Computed values

Within DFT-r2SCAN, tetragonal MnSmSbO in #129 (remark: 4f moments left out) is found to have a largest atomic moment of 4.01 μB, a magnetisation of 0.00 T and a lead of parallel spins over the best other order of -348 meV per magnetic atom.
Y2SbI2 in P-3m1 was studied in r²SCAN+rVV10, where its density equals 5.34 g/cm³, its energy above competing phases equals -61 meV/atom, its cohesive energy equals 4.38 eV/atom and its states at Fermi level equals 0.29 per eV per atom.
Within optB86b-vdW, monoclinic GaZnTeCl3 in #12 is found to have an energy of formation of -0.99 eV per atom.
In the lab, NaGe3P3 (Pmc21) shows a volume of 22.51 Å³/atom (93 K, diffraction). Within DFT-r2SCAN, NaGe3P3 in Pmc21 is found to have a volume of 22.8 Å³ per atom.
YHf2TaO8 in P2/c was studied in DFT-r2SCAN, where its energy of formation equals -3.62 eV per atom.
Within a learned potential, which relaxed it where DFT didn't, LaAg2O in P4/nmm is found to have a volume, as a learned potential alone relaxes it of 19.96 Å³ per atom, a formation energy, as a learned potential alone relaxes it of -1.502 eV per atom and an energy above rivals, as a learned potential alone relaxes it of 147 meV per atom.
triclinic MoLiO3 in #2 was studied in DFT-r2SCAN, where its net moment equals 0.00 μB per atom.
monoclinic rubidium trimolybdate (Rb2Mo3O10) in #15 was studied in DFT-r2SCAN, where its electronic permittivity equals 3.05, its lowest optical vibration at Γ equals 37 cm⁻¹ and its highest vibration at Γ, with the longitudinal shift equals 986 cm⁻¹.
Within DFT-PBEsol, tetragonal Ga4Cu2NbTi in #139 is found to have a resistivity at 300 K of a square wire 8 nm wide of 24.6 μΩ cm.
Within r²SCAN+rVV10, orthorhombic mercury(II) hydroxide fluoride (Hg(OH)F) in #31 is found to have a lowest optical vibration at Γ of 31 cm⁻¹, a highest vibration at Γ, with the longitudinal shift of 3407 cm⁻¹ and a mean frequency of the polar vibrations of 115 cm⁻¹.
Within r²SCAN+rVV10, monoclinic Be2LiNaF6 in #15 is found to have a static permittivity of 5.5.
Within DFT-r2SCAN, Ca2P2S6 in P21/c is found to have a volume of 22.2 Å³ per atom.